1. Bi2 Ca5 O2 (space group P4/mmm, tetragonal), under biaxial strain of +1.2% in the (001) plane: RS-DDH strong optical absorption onset E_onset at 10 μm⁻¹ 2.009 eV, reflectance (589 nm) 29.50 %, refractive index at a wavelength of 589 nm 3.268, imaginary refractive index (589 nm) 0.572, refractive index at a wavelength of 193 nm 1.295, imaginary refractive index (193 nm) 1.610
2. Al4 Ge1 S10 Zr1 (space group Amm2, orthorhombic), (100) biaxial strain, ε∥ = +1%, ε⊥ = 0: DFT-r2SCAN direction-averaged hole mass mh (harmonic mean) 0.561 m_e, energy relative to the unstrained structure 2.036 meV atom⁻¹, average in-plane stress (σxx + σyy)/2 (tensile > 0) 1.639 GPa
3. Nb2WAl (space group P4/mmm): PET-MAD-S 1.6 (machine-learned potential) elastic stiffness constant C44 72.57 GPa, Poisson's ratio (Voigt–Reuss–Hill average) 0.316, longitudinal wave velocity of the polycrystalline aggregate 5.099 km/s, S-wave velocity of the polycrystalline material 2.645 km/s, elastic Debye temperature θD 343.7 K
4. Ag1 P2 U1 (space group I4/mmm, tetragonal): PET-OMat-S (machine-learned potential) lowest zone-center optical phonon frequency (negative if imaginary) 60.66 cm^-1
5. Zr4N3 (space group R3m), -1.6% biaxial strain in the (0001) plane: MACE-MPA-0 (machine-learned potential) energy relative to the unstrained structure 8.203 meV atom⁻¹, average in-plane stress (σxx + σyy)/2 (tensile > 0) -5.950 GPa
6. In2Y2B3N7 (space group Imm2): DFT-r2SCAN V/N 11 A^3/atom
7. In5 Ru1 Y1 (space group P4/mmm, tetragonal): PET-OMat-S (machine-learned potential) V/N 24 A^3/atom
8. Al2 Ba2 In1 S8 V1 (space group P-42m, tetragonal): PET-OMat-S (machine-learned potential) (remark: without LO-TO splitting) maximum zone-center phonon frequency (no LO-TO splitting) 453 cm^-1
9. F1 Sm1 Te1 (space group P4/nmm, tetragonal): DFT-PBEsol ΔEf -2.5 eV atom⁻¹
10. Co8Pd3 (space group C2/m): DFT-r2SCAN DOS near EF (about ±0.4 eV) 0.771 states/eV per atom, DOS spin polarization near EF -69.48 %, largest atomic spin magnetic moment 2.013 μB
11. Ag1 Au1 Ni1 Sn1 (space group P3m1, trigonal), at 5 GPa: DFT-PBEsol (remark: doubtful) mean Fermi velocity ⟨vF⟩ 5.884 10⁵ m/s
12. C9 Si2 Sn1 (space group P-4m2, tetragonal): PET-OMAD-S (machine-learned potential) V/N 9 A^3/atom
13. PdCu4Ag (space group F-43m): rMS-RPBEl DOS near EF (about ±0.2 eV) 0.409 states/eV per atom
14. C4H6 (space group C2/m, monoclinic), under biaxial strain of -2.25% in the (001) plane: HISS calculated minimum direct band gap 6.756 eV
15. Mn2AlB2 MAB phase (space group Cmmm), +2% uniaxial strain along [001], other dimensions held: DFT-PBEsol DOS near EF (about ±0.2 eV) 0.562 states/eV per atom, DOS spin polarization near EF 44.70 %, largest atomic spin magnetic moment 0.439 μB, energy relative to the unstrained structure 4.852 meV atom⁻¹, σ (uniaxial, tension positive) 8.158 GPa [experiment: unstrained Mn2AlB2 (Cmmm): ordered moment = 0.71 μB (for Mn, 1.6 K, neutron powder diffraction)]
16. Mg1 Si2 Sr1 Zn1 (space group I-4m2, tetragonal): MS2 calculated energy gap 0.0 eV